ordered Zr0.5Ti0.5MoN2 [No. 25], superlattice with 1/1 periodicity / PET-MAD-S 1.6 (machine-learned potential) / incompressibility: 244 GPa
WGeSi [No. 63] / LDA / density of states N(E) averaged over approximately EF ± 0.4 eV: 0.192 states/eV per atom
Cu2Sb-type MnAlGe [No. 129] / PBEsol / unit-cell parameter a: 3.848 Å / c lattice constant: 5.829 Å / density: 5.948 g/cm3 / mean nearest-neighbour (NN) spacing: 2.506 Å / mean interatomic distance between germanium and its 9 nearest neighbouring atoms: 2.601 Å [observed: a = 3.914 Å, density = 5.65 g/cm³ (tetragonal)]
NiPtAg2Cu4 [No. 123], superlattice with 2/2 periodicity / EAM (force field) / atomic volume: 13.6 Å3/atom
PbHgTe2, free-standing 2D crystal, bilayer, 0° twist, Te atop Te / r2SCAN+D3(BJ) / unit-cell parameter a: 4.547 Å / mean nearest-neighbour (NN) spacing: 2.888 Å / vertical height h between the lowest and highest atoms: 14.76 Å / spacing d between monolayer centers in the bilayer: 9.394 Å
InGaSeTe, sheet, two layers, parallel, Se over a hollow / PBE+D3(BJ) (remark: doubtful) / ionization potential: 4.78 eV
ordered TiSi0.5Ge0.5 [No. 47] / LDA / density of states N(E) averaged over approximately EF ± 0.4 eV: 0.621 states/eV per atom
ordered Ba0.5Sr0.5Mo0.5W0.5O3 [No. 123], superlattice with 2/2 periodicity / PET-OMat-S (machine-learned potential) / VRH shear modulus G: 60.50 GPa / Hill-averaged Young's modulus: 159.5 GPa / elastic stiffness coefficient c11: 237.7 GPa / elastic stiffness coefficient c12: 119.1 GPa / elastic stiffness coefficient c13: 92.12 GPa / elastic stiffness coefficient c33: 235.8 GPa
ScGaO3 [No. 194] / LDA / atomic volume: 10.7 Å3/atom
ordered Ta0.5Nb0.5N [No. 164] / r2SCAN / density of states N(E) averaged over approximately EF ± 0.4 eV: 0.164 states/eV per atom
WSeTe, free-standing 2D crystal / vdW-DF-C09 (remark: doubtful: it includes the strain energy of another functional's geometry) / enthalpy of formation: -0.11 eV/atom
Li [No. 225] / LDA / atomic volume: 18.4 Å3/atom [observed: volume = 21.35 Å³/atom (diffraction)]